K2MgH4 [I4/mmm] was studied in HSE, where its calculated smallest valence-to-conduction band separation at the same k-point equals 4.92 eV.
Within HSE, KGe3P3 [Pmc21, #26] is found to have a calculated smallest valence-to-conduction band separation at the same k-point of 2.14 eV.
KMgBi [P4/nmm, #129] was studied in HSE, where its calculated smallest valence-to-conduction band separation at the same k-point equals 1.05 eV. Experimentally, it has a band gap of 0.02 eV (single crystal, 5.2 K, scanning tunnelling spectroscopy).
Within HSE, TlF [Cmcm] is found to have a calculated smallest valence-to-conduction band separation at the same k-point of 3.69 eV.
AlRhO3 [P63/mmc] was studied in HSE, where its calculated smallest valence-to-conduction band separation at the same k-point equals 3.85 eV.
BPO4 [Cm, #8] was studied in HSE, where its calculated smallest valence-to-conduction band separation at the same k-point equals 8.45 eV, its volumetric mass density equals 2.57 g/cm3 and its ΔE vs. competing phases equals 33 meV atom⁻¹. Experimentally, BPO4 (high-cristobalite type, I-4) has a density of 2.76 g/cm³ (flotation).
Ba2OBr2 [Ibam] was studied in HSE, where its calculated smallest valence-to-conduction band separation at the same k-point equals 4.68 eV.
Ag2InAlTe4 [I-4, #82] was studied in HSE, where its calculated smallest valence-to-conduction band separation at the same k-point equals 1.52 eV.
Within HSE, KNa2BAs2 [I4/mmm] is found to have a calculated smallest valence-to-conduction band separation at the same k-point of 2.26 eV.
Within HSE, InRhSe2Cl2 [P21/m] is found to have a calculated smallest valence-to-conduction band separation at the same k-point of 2.14 eV.
Within r²SCAN+D4, Y2O2(CO3) [Cmcm, #63] is found to have a calculated smallest valence-to-conduction band separation at the same k-point of 4.85 eV.
Within HSE, Lu2CuAuSe4 [P3m1, #156] is found to have a calculated smallest valence-to-conduction band separation at the same k-point of 1.84 eV, a volumetric mass density of 8.00 g/cm3 and a ΔE vs. competing phases of 78 meV atom⁻¹.
Within HSE, Sc2Se3 [Immm, #71] is found to have a calculated smallest valence-to-conduction band separation at the same k-point of 2.17 eV. In experiments on Sc2Se3 (Fddd), the band gap is 2.13 eV.
Within HSE06+D3, KNO [C2/m, #12] is found to have a calculated smallest valence-to-conduction band separation at the same k-point of 3.99 eV, a volumetric mass density of 2.49 g/cm3 and a ΔE vs. competing phases of 22 meV atom⁻¹.
Within HSE, CaSnP2S6 [Pc, #7] is found to have a calculated smallest valence-to-conduction band separation at the same k-point of 2.69 eV and a calculated band gap in the presence of spin-orbit coupling of 2.47 eV.
Ag2ZnSiS4 [Pc] was studied in HSE, where its calculated smallest valence-to-conduction band separation at the same k-point equals 3.05 eV, its volumetric mass density equals 4.29 g/cm3 and its ΔE vs. competing phases equals -20 meV atom⁻¹. When it is measured, the optical gap is 3.28 eV and the density is 4.366 g/cm³ (monoclinic, calculated from X-ray cell).
Within HSE, fergusonite LaNbO4 is found to have a calculated smallest valence-to-conduction band separation at the same k-point of 5.43 eV. As measured, it has a band gap of 4.35 eV (monoclinic fergusonite, powder, UV-vis diffuse reflectance).
thenardite-type Cd2SiO4 was studied in HSE, where its calculated smallest valence-to-conduction band separation at the same k-point equals 3.32 eV.
PbCuScS3 [Cmcm, #63] was studied in HSE, where its calculated smallest valence-to-conduction band separation at the same k-point equals 2.36 eV.
Within HSE, TlBiO2 [P4mm, #99] is found to have a calculated smallest valence-to-conduction band separation at the same k-point of 3.03 eV, a volumetric mass density of 8.85 g/cm3 and a ΔE vs. competing phases of 43 meV atom⁻¹.
Within HSE, Na2Ni3S4 [P1, #1] is found to have a calculated smallest valence-to-conduction band separation at the same k-point of 1.61 eV.
Within HSE, KGeSiH [P3m1] is found to have a calculated smallest valence-to-conduction band separation at the same k-point of 2.26 eV.
Ba2BiNbO6 [R-3, #148] was studied in HSE, where its calculated smallest valence-to-conduction band separation at the same k-point equals 3.14 eV and its calculated band gap in the presence of spin-orbit coupling equals 2.72 eV. Measurements on Ba2BiNbO6 (double perovskite, R-3) find a smallest direct gap of 3.24 eV (film, UV-vis transmission and reflection) and a band gap of 2.8 eV (film, 300 K, UV-vis-NIR absorption).
GaSiSe [R-3m, #166] was studied in HSE06+D3, where its calculated smallest valence-to-conduction band separation at the same k-point equals 1.58 eV, its volumetric mass density equals 4.37 g/cm3 and its ΔE vs. competing phases equals 5 meV atom⁻¹.